formula  symmetry  case  lab value  theory  remark  calculated band gap [eV]
Ta₃NbW₂Co₂  Pmm2  -  -  PBEsol  -  0.00
LaScAl2O6  P4/mmm  -  -  B3LYP  -  3.74
URhSn  P-62m  -  -  HSE06  -  0.00
W₃TaS₂Se₄Te₂  P3m1  P3m1 site ordering, fraction of unlike pairs = 8%  -  HSE06+D3(BJ)  -  0.00
Pt2Ag5Au5  Pmmm  -  -  r2SCAN  -  0.00
MnS₆F₂  C2/m  -  -  HSE06  -  2.42
PdCo₂Si₄  R-3m  -  -  r2SCAN  -  0.00
HRhS2  Pmn21  +1.6% biaxial strain in the (010) plane, other dimensions held  -  HSE06+D3  -  1.43
Zr₅MnRh₄  P4/mmm  -  -  HSE06  -  0.00
LiOsF6  R-3  -  -  HSE06  -  3.49
MnCr₄Ir₄  Imm2  -  -  PBEsol  not the ground state  0.00
HfCoGa₂  Cmcm  (100) in-plane biaxial strain of +2%  -  HSE06  -  0.00
Li₂Ti₇Nb₆O₃₀  P3  uniaxial strain ε = -1.5% along [1-100]  -  DD-PBE0  -  4.10
VSe  P6₃/mmc  (10-10) in-plane biaxial strain of +1.2%  -  HSE06  not the ground state  1.32
Mg2Zn3O5  Imm2  -1.5% biaxial strain in the (001) plane  Zn0.6Mg0.4O (alloy, wurtzite, P63mc): optical gap 4.35 eV (film, 298 K, approximate, excitonic absorption edge, barrier layers, optical transmittance)  r2SCAN  -  2.10
Hf₃ZrS₈  C2/m  -  -  LDA  -  0.85
Ti₂WSi₃C₆  P3m1  -  -  TASK  -  0.00
Ti₃Bi₂Sb  Cmcm  -  -  HSE06  -  0.00
ScInCS  P2/m  uniaxial strain ε = +0.5% along [001]  -  HSE06  -  0.00
Li3PO4  Pnma  -  optical gap 8.16 eV (single crystal, 293 K, optical absorption edge at K = 100 cm-1)  HSE06+D3(BJ)  -  7.89
Fe₇Ni₂  P-31m  -  -  HSE06  -  0.00
Ti₃Si₄C₇  R3m  -  -  r2SCAN  -  1.06
Cu3AsSe4  P-43m  -3% uniaxial strain along [001]  unstrained Cu3AsSe4 (I-42m): band gap 0.88 eV (298 K)  HSEsol  -  0.00
Cu₂AlInO₄  R-3m  -  -  HSE06  -  1.98